Computed values

We ran DFT (r2SCAN) on Ba5Cd2Sb4O2 [C2/m] and found that its volume is 30.1 Å³/atom. When it is measured, the volume is 29.47 Å³/atom (200 K, diffraction). When LuMnB4 [Cmmm, #65] is calculated with DFT (r2SCAN), the formation energy is -0.69 eV/atom. When cubic Laves phase NaAu2 is calculated with DFT (PBE), the formation energy is -0.37 eV/atom. We ran the Hubbard-I limit (on PBEsol, with multiplets scaled to measurement) on Sm2Mg3In [R-3m, #166] and found that its height of the empty 4f level above the Fermi level is 0.43 eV and its valence of the lanthanide in the Hubbard-I limit is 3. When BaFe2O4 [P6322] is calculated with r2SCAN+rVV10, the largest altermagnetic splitting is 0.04 eV and the lead of the best altermagnetic order over the best other is 102.1 meV per magnetic atom. We ran PBE+D3 on C5H2N3Cl [P1, #1] and found that its density is 1.58 g/cm³. When VTcF6 [R-3] (transition: Curie) is calculated with r2SCAN linear response, the Curie-Weiss temperature by linear response is -380 K and the magnon bandwidth by linear response is 81 meV. We ran DFT (r2SCAN) on the (10-13) surface of ZrPtP [P63/mmc] and found that its surface energy is 1.43 J/m2. We ran r2SCAN+rVV10 on Cs2NiI6 [Fm-3m, #225] and found that its magnetic moment is 0.00 μB/atom. We ran DFT (r2SCAN) on NpO2 [Fm-3m, #225] and found that its bulk modulus is 212 GPa. Measurements on it find a bulk modulus of 200 GPa (fluorite, high-pressure X-ray diffraction). We ran DFT (r2SCAN) on BiHfTaO6 [Pc, #7] and found that its magnetic moment is 0.00 μB/atom. We ran r2SCAN+rVV10 on CsWOF5 [Cm, #8] and found that its magnetic moment is 0.00 μB/atom. When MgCr2Se4 [Fd-3m, #227] is calculated with DFT (r2SCAN), the magnetic moment is 0.86 μB/atom. When Cu2Mn3F10 [P-1, #2] is calculated with r2SCAN+U, the density is 4.26 g/cm³ and the energy above competing phases is 18 meV/atom. We ran r2SCAN+U on Cs2NaWBr6 [Fm-3m, #225] and found that its largest atomic moment is 2.10 μB, its magnetisation is 0.00 T and its lead of parallel spins over the best other order is -3 meV per magnetic atom. We ran DFT (r2SCAN) on BaSrYNbO6 [F-43m] and found that its formation energy is -3.35 eV/atom. When CaTe2 [Pa-3, #205] is calculated with DFT (PBE), the computed band gap is 1.73 eV. When LiLuO2 [P21/m] is calculated with hybrid DFT (HSE06), the computed least direct gap is 5.59 eV and the density is 6.95 g/cm³. When BaAg2Cd2 [I4/mmm] is calculated with DFT (PBE), the magnetic moment is 0.00 μB/atom. We ran r2SCAN+rVV10 on Gd3BiO4I4 [Amm2, #38] (remark: the magnetic order is undecided) and found that its magnetic moment is 0.00 μB/atom. When Ra2NdBiO6 [I4/m, #87] is calculated with DFT (r2SCAN), the density is 8.67 g/cm³ and the energy above competing phases is -102 meV/atom. When KTaS3 [P6_3mc, #186] is calculated with r2SCAN+rVV10, the density is 4.23 g/cm³ and the cohesive energy is 4.97 eV/atom. When Rb2MoTeF5 [P1, #1] is calculated with r2SCAN+U, the volume is 23.2 Å³/atom. When Sr3Fe2O5I2 [I4/mmm] is calculated with r2SCAN+U, the volume is 19.1 Å³/atom.